Simulation summary

GGA-PBEsol run on Sr3NiN2O in P4/mmm (remark: not the ground state) finished: volume per atom = 17.5 Å³ per atom
DFT-LDA run on tetragonal KLi2ICl2 in I-42m, #121 finished: volume per atom = 24.7 Å³ per atom
WC run on monoclinic Cu2Cr2SbS6 in C2/m, #12, all spins aligned parallel finished: volume per atom = 20.9 Å³ per atom
GGA-PBEsol run on Zn4O3S in I-42m, -0.8% uniaxial strain along [110] finished: volume per atom = 13.4 Å³ per atom
GGA-PBEsol run on orthorhombic HgCu2SiS2Se2 in Fmm2, #42 finished: volume per atom = 20.4 Å³ per atom
r2SCAN+D3(BJ) run on rhombohedral In2ZnSe4 in R3m, #160 finished: volume per atom = 26.1 Å³ per atom; vs experiment: In2ZnSe4 (I-4): volume = 26.60 Å³/atom (diffraction)
DFT-LDA run on monoclinic InHgCuTe3 in Cm, #8 finished: volume per atom = 30.7 Å³ per atom
MEAM (force field) run on tetragonal Ni5Fe3Mn2 in P4/mmm, #123 finished: volume per atom = 11.6 Å³ per atom
HSE run on Cd3SbBr3 in Pm-3m finished: volume per atom = 28.6 Å³ per atom
r²SCAN run on KNbO3 in P4mm finished: volume per atom = 13.0 Å³ per atom; vs experiment: volume = 12.98 Å³/atom (diffraction)
PET-MAD-S 1.6 (machine-learned potential) run on tetragonal Cu3Pt in P4/nmm, #129, (001)-plane biaxial strain: +1.2% finished: volume per atom = 12.5 Å³ per atom
PET-OMat-S (machine-learned potential) run on orthorhombic Ni2PdFe2Mn in Pmmm, #47 finished: volume per atom = 11.6 Å³ per atom
r2SCAN+D3(BJ) run on triclinic C10H10CuN2S8 in P-1, #2 finished: volume per atom = 12.8 Å³ per atom
PET-OMAD-S+D3(BJ) (machine-learned potential) run on rhombohedral Sc6SnTe10 in R-3m, #166, (0001)-plane biaxial strain: +1.5% finished: volume per atom = 27.6 Å³ per atom
HSE run on monoclinic In5Zn2Hf4 in P2/m, #10 finished: volume per atom = 20.6 Å³ per atom
r²SCAN run on monoclinic HgZn3Pb2Te6 in C2/m, #12 finished: volume per atom = 27.8 Å³ per atom
r²SCAN run on hexagonal VNbLi2S4 in P-6m2, #187 finished: volume per atom = 15.3 Å³ per atom
SG4 run on tetragonal Al2Au5Ca2 in P4/mmm, #123, (100)-plane biaxial strain: -1% finished: volume per atom = 19.6 Å³ per atom
GGA-PBEsol run on orthorhombic Al4InPAs4 in Imm2, #44 finished: volume per atom = 23.4 Å³ per atom
PET-OMAD-S (machine-learned potential) run on trigonal Al3GaSbAs3 in P3m1, #156 finished: volume per atom = 24.3 Å³ per atom
GGA-PBEsol run on trigonal GaLaN2 in P3_121, #152 finished: volume per atom = 14.9 Å³ per atom
GGA-PBEsol run on tetragonal AlNi2Hf2As in I-42d, #122, -1% uniaxial strain parallel to [001] finished: volume per atom = 16.4 Å³ per atom
r2SCAN+D3(BJ) run on monoclinic Ge2H4O2SSe in Pc, #7, pressure: 1 GPa finished: volume per atom = 13.6 Å³ per atom
GGA-PBEsol run on monoclinic Sn8PdCoLa4 in Cm, #8 finished: volume per atom = 25.7 Å³ per atom
PET-OMAD-S+D3(BJ) (machine-learned potential) run on monoclinic SbAsTe3 in C2/m, #12 finished: volume per atom = 27.7 Å³ per atom
r²SCAN run on orthorhombic CuKS in Cmcm, #63 finished: volume per atom = 21.5 Å³ per atom
EAM (force field) run on CoAgAl2 in Fm-3m, at 2.5 GPa finished: volume per atom = 15.2 Å³ per atom
HSE run on tetragonal SnRuLa in P4/nmm, #129 finished: volume per atom = 25.1 Å³ per atom
PBE+U run on orthorhombic CrLi4NaO4 in Pmmn, #59 finished: volume per atom = 11.3 Å³ per atom
MACE-MPA-0 (machine-learned potential) run on Zn4O3Se in I-42m finished: volume per atom = 14.6 Å³ per atom
GGA-PBEsol run on SnIn2GeP4 in Fmm2 finished: volume per atom = 23.4 Å³ per atom
GGA-PBEsol run on rhombohedral Al3CuIr3 in R3m, #160 finished: volume per atom = 14.0 Å³ per atom